Calculated properties

Task: estimate the v2-sregTM result for Al4Ni5W [P4/mmm, No. 123] (ε_biax = +1.5% in the (001) plane).
Answer: computed band gap 0.0 eV

Q: What does SG4 give for Zn5CdMgO7 [R3m, No. 160]?
A: The computed band gap is 0.4 eV.

Q: What does HSE06 hybrid DFT give for Mg2AgGaTe3Se [P1]?
A: The computed band gap is 1.9 eV.

Task: estimate the HSE06 hybrid DFT result for SnHgNa2S2Te2 [Fmm2, No. 42] (under uniaxial strain of +1% in the [001] direction).
Answer: computed band gap 0.7 eV

Task: estimate the HSE06 hybrid DFT result for hexagonal close-packed Ta.
Answer: computed band gap 0.0 eV
Experiment gives Ta (Im-3m) a band gap of 0 eV (a metal, no gap).

Task: estimate the HSE06 hybrid DFT result for Sr2Au2AsSb [P3m1] (on the lattice of Ca2Au2AsSb).
Answer: computed band gap 0.0 eV

Q: What does HSE06 hybrid DFT give for TlAgSr2 [P21/m, No. 11] (in the unit cell of Sr2AgAl)?
A: The computed band gap is 0.0 eV.

Q: What does DFT (PBEsol) give for PdZrSi [P63mc, No. 186]?
A: The computed band gap is 0.0 eV.

Q: What does DFT (PBEsol) give for Sn3Rh4HfLa2 [P-4m2, No. 115]?
A: The computed band gap is 0.0 eV.

Q: What does HSE06+D3 give for Al3ScS4F4 [P3m1, No. 156]?
A: The computed band gap is 4.7 eV.

Q: What does HSEsol give for 1T-Nb2CS2?
A: The computed band gap is 0.0 eV.
When Nb2CS2 (MXene) is measured, the band gap is 0 eV (a metal, no gap).

Task: estimate the r2SCAN meta-GGA result for Re2SSeTe2 [R3m].
Answer: computed band gap 0.0 eV

Task: estimate the optPBE-vdW result for CF5NS2 [P-1, No. 2].
Answer: computed band gap 3.4 eV

Task: estimate the SCAN result for orthorhombic KCNS (under uniaxial strain of +3% in the [100] direction, other dimensions fixed).
Answer: computed band gap 4.5 eV

Task: estimate the rVV10 result for C4H10N4S2 [P21/c, No. 14].
Answer: computed band gap 3.1 eV

Task: estimate the r2SCAN meta-GGA result for Nb3Ba2O8 [C2/m, No. 12] (in the unit cell of Ba2Ir3O8).
Answer: computed band gap 0.0 eV